{"formula": "bismuth antimonate", "sg": "Cmmm", "case": "under uniaxial strain of +2.4% in the [001] direction", "xc": "DFT-PBE", "longest center-to-vertex distance in the Sb coordination polyhedron [Å]": 2.124, "average transverse strain [%]": -0.736}
{"formula": "AlGaInSb3", "sg": "P63mc", "xc": "DFT-PBEsol", "average volume per atom [Å³/atom]": 31}
{"formula": "CdMgSSe", "sg": "P3m1", "case": "-1.6% biaxial strain parallel to (10-10)", "xc": "AM05", "E_strained − E_unstrained [meV/atom]": 2.953, "⟨σ∥⟩ (tension positive) [GPa]": -1.100}
{"formula": "bismuth selenide", "sg": "Pnma", "case": "-4.5% biaxial strain parallel to (010)", "experiment": "unstrained Bi2Se3 (rhombohedral tetradymite, R-3m): band gap = 0.22 eV (10 K, luminescence)", "xc": "DFT (LDA)", "theoretical band gap Eg [eV]": 0.6}
{"formula": "willemite-II silicon nitride", "experiment": "Si3N4 (β, P63): formation enthalpy = -827.8 kJ/mol", "xc": "PET-MAD-S 1.6+D3(BJ) (machine-learned potential)", "heat of formation [eV/atom]": -1.3}
{"formula": "Fe2O3", "sg": "R-3c", "case": "-0.8% biaxial strain in the (0001) plane", "xc": "rigid-ion Morse (force field)", "E_strained − E_unstrained [meV/atom]": 1.525, "⟨σ∥⟩ (tension positive) [GPa]": -3.266}
{"formula": "Hf2Se4SnTe2", "sg": "P3m1", "xc": "r2SCAN+rVV10", "D(E) averaged from about 0.2 eV below to about 0.2 eV above EF [states/eV per atom]": 0.121}
{"formula": "GeLiMnO4", "sg": "P21/m", "xc": "DFT-r2SCAN", "highest spin moment of any atom [μ_B]": 3.750}
{"formula": "cubic perovskite PbSnO3", "sg": "Pm-3m", "case": "at 6 GPa", "experiment": "PbSnO3 (Fd-3m) at ambient pressure: volume = 15.39 Å³/atom (diffraction)", "xc": "PET-OMat-S (machine-learned potential)", "average volume per atom [Å³/atom]": 14}
{"formula": "Co2Fe3Ni", "sg": "P4/mmm", "xc": "PW91", "magnetic moment per atom [Bohr magnetons per atom]": 2.1}
{"formula": "InTe", "case": "sheet", "xc": "HSE06@PBE", "ionisation energy [eV]": 5.8}
{"formula": "face-centered cubic tantalum", "xc": "AM05", "remark": "doubtful: the cell is unstable against strain in DFT", "stiffness matrix element C11 [GPa]": 107.8, "stiffness matrix element C12 [GPa]": 248.4, "stiffness matrix element C44 [GPa]": 58.17}
{"formula": "O4Rb4Sn", "sg": "P-1", "case": "under uniaxial strain of +2% in the [100] direction", "xc": "PBEsol0", "theoretical Eg (direct) [eV]": 4.374}
{"formula": "BeAl", "sg": "P-6m2", "case": "at 4 GPa", "xc": "DFT (LDA)", "theoretical band gap Eg [eV]": 0.0}
{"formula": "wurtzite CuCl", "sg": "P63mc", "case": "+2% uniaxial strain along [1-100], other dimensions held", "xc": "DFT-PBE", "wavenumber of the lowest-lying optical phonon at the Brillouin zone centre (negative if imaginary) [1/cm]": 35.44}
{"formula": "LiYS2", "sg": "R-3m", "xc": "PET-MAD-S 1.6 (machine-learned potential)", "average volume per atom [Å³/atom]": 20}
{"formula": "ClILi6Se2", "sg": "P4/mmm", "xc": "PBE+D3(BJ)", "harmonic average of the effective mass of holes over crystal directions [m_e]": 0.866}
{"formula": "AlAsBN", "sg": "P-6m2", "xc": "PBE+D3(BJ)", "unit cell dimension a [Å]": 3.249, "c-axis length [Å]": 6.527, "D_calc [g/cm^3]": 3.526, "mean nearest-neighbour distance [Å]": 1.876}
{"formula": "ordered Ga0.8Al0.2P", "sg": "I-4", "xc": "DFT-PBEsol", "remark": "doubtful", "CBM effective mass [m_e]": 0.36}
{"formula": "Ge3C", "sg": "P63mc", "case": "+0.75% biaxial strain in the (0001) plane", "xc": "optB88-vdW", "D(E) averaged from about 0.2 eV below to about 0.2 eV above EF [states/eV per atom]": 0.163}
{"formula": "Au2KLiS2", "sg": "Amm2", "case": "(001) biaxial strain, ε∥ = +1.6%, ε⊥ = 0", "xc": "r2SCAN+D3(BJ)-ATM", "E_strained − E_unstrained [meV/atom]": 1.852, "⟨σ∥⟩ (tension positive) [GPa]": 0.741}
{"formula": "ordered Sn0.125Ge0.125Si0.75", "sg": "P-42m", "case": "at 1.5 GPa", "xc": "GFN1-xTB (tight binding)", "wavenumber of the lowest-lying optical phonon at the Brillouin zone centre (negative if imaginary) [1/cm]": 55.49}
{"formula": "INaSiSr2", "sg": "P4mm", "xc": "DFT-PBEsol", "remark": "without LO-TO splitting", "highest phonon wavenumber at q = 0 (without LO–TO splitting) [1/cm]": 278}
{"formula": "cubic perovskite cesium cadmium fluoride", "case": "+2% biaxial strain parallel to (111)", "xc": "DFT (LDA)", "E_strained − E_unstrained [meV/atom]": 4.123, "⟨σ∥⟩ (tension positive) [GPa]": 1.927}
{"formula": "O5TiW", "sg": "Pmn21", "xc": "DFT-PBE", "unit cell dimension a [Å]": 3.802, "cell parameter along the b axis [Å]": 3.940, "c-axis length [Å]": 12.65, "D_calc [g/cm^3]": 5.462, "mean nearest-neighbour distance [Å]": 1.807, "shortest bond length from W to its first coordination sphere [Å]": 1.758}
{"formula": "Mg2SSe", "sg": "P-4m2", "xc": "DFT (LDA)", "theoretical band gap Eg [eV]": 2.6}
{"formula": "ordered W0.8Mo0.2C", "sg": "Cm", "case": "at 10 GPa", "xc": "DFT-PBEsol", "D(E) averaged from about 0.2 eV below to about 0.2 eV above EF [states/eV per atom]": 0.157}
{"formula": "copper aluminum oxide", "sg": "P3m1", "experiment": "CuAlO2 (R-3m): bulk modulus = 200 GPa (high-pressure X-ray diffraction)", "xc": "MACE-MPA-0 (machine-learned potential)", "K0 [GPa]": 91}
{"formula": "Co3Ni2Si10", "sg": "Immm", "case": "-2% biaxial strain parallel to (100)", "xc": "GFN1-xTB (tight binding)", "E_strained − E_unstrained [meV/atom]": 6.857, "⟨σ∥⟩ (tension positive) [GPa]": -4.062}
{"formula": "Be2SeTe4Zn3", "sg": "Imm2", "xc": "DFT (LDA)", "heat of formation [eV/atom]": -0.4}
{"formula": "AlGa2In3P6", "sg": "P31m", "case": "+2% biaxial strain parallel to (0001)", "xc": "DFT-PBEsol", "theoretical Eg (direct) [eV]": 0.803}
{"formula": "AlCuIn", "sg": "F-43m", "xc": "SevenNet-0 (machine-learned potential)", "wavenumber of the lowest-lying optical phonon at the Brillouin zone centre (negative if imaginary) [1/cm]": 157.5}